{"formula": "MoCr3Al2C2", "sg": "P3m1", "xc": "PBEsol", "remark": "without LO-TO splitting", "highest optical phonon frequency at Γ [1/cm]": 698}
{"formula": "Cr7Ge", "sg": "Pm-3", "case": "+2% biaxial strain in the (111) plane, other dimensions held", "xc": "r2SCAN+SOC", "near-Fermi-level density of states (DOS, window half-width ≈ 0.2 eV) [states/eV per atom]": 0.774}
{"formula": "Cd4SnSe2Te3", "sg": "R3m", "case": "on the lattice of Pb4SnSe2Te3", "xc": "r2SCAN", "calculated electronic band gap [eV]": 0.15}
{"formula": "FeAg9Zn2", "sg": "P4/mmm", "case": "on the lattice of FePd9Zn2", "xc": "PBEsol", "near-Fermi-level density of states (DOS, window half-width ≈ 0.4 eV) [states/eV per atom]": 0.545, "spin polarization near the Fermi level [%]": -44.80, "highest spin magnetic moment among all atomic sites [μ_B]": 2.815}
{"formula": "Cs2CaZn2S4", "sg": "C2/m", "case": "+1% uniaxial strain along [010]", "xc": "SevenNet-l3i5 (machine-learned potential)", "elastic strain energy [meV atom⁻¹]": 0.391, "uniaxial stress σ (positive in tension) [GPa]": 0.448}
{"formula": "3R β-CuCNS", "experiment": "CuCNS (rhombohedral beta-CuCNS, R3m): smallest direct gap 3.84 eV (film, UV-vis absorption)", "xc": "HSEsol", "calculated lowest direct band-gap energy E_dir [eV]": 3.665, "median optical transition energy [eV]": 6.603}
{"formula": "Cd5HgS3Te3", "sg": "Cm", "xc": "PBEsol", "atomic volume [Å³ per atom]": 29.0}
{"formula": "Y4GaAlN6", "sg": "C2/m", "case": "on the lattice of Y4GaScN6", "xc": "HSE06", "average nearest-neighbour interatomic distance [Å]": 2.255, "mean distance between the aluminum site and the 6 closest atoms [Å]": 2.237}
{"formula": "rock-salt NbC", "sg": "Fm-3m", "case": "+1.6% biaxial strain in the (110) plane, other dimensions held", "xc": "r2SCAN", "average nearest-neighbour interatomic distance [Å]": 2.259, "min. Nb–1NN distance [Å]": 2.259, "largest Nb–ligand distance in the first coordination shell [Å]": 2.277}
{"formula": "TaMoIrRh", "sg": "Pmmm", "xc": "r2SCAN", "formation energy per atom [eV atom⁻¹]": -0.44}
{"formula": "C2H5F6N2Bi", "sg": "P21/c", "xc": "HSE06+D3", "conduction-band effective mass [m_0]": 2.14}
{"formula": "TaMoO5", "sg": "P4/nmm", "xc": "mBEEF", "formation energy per atom [eV atom⁻¹]": -2.52}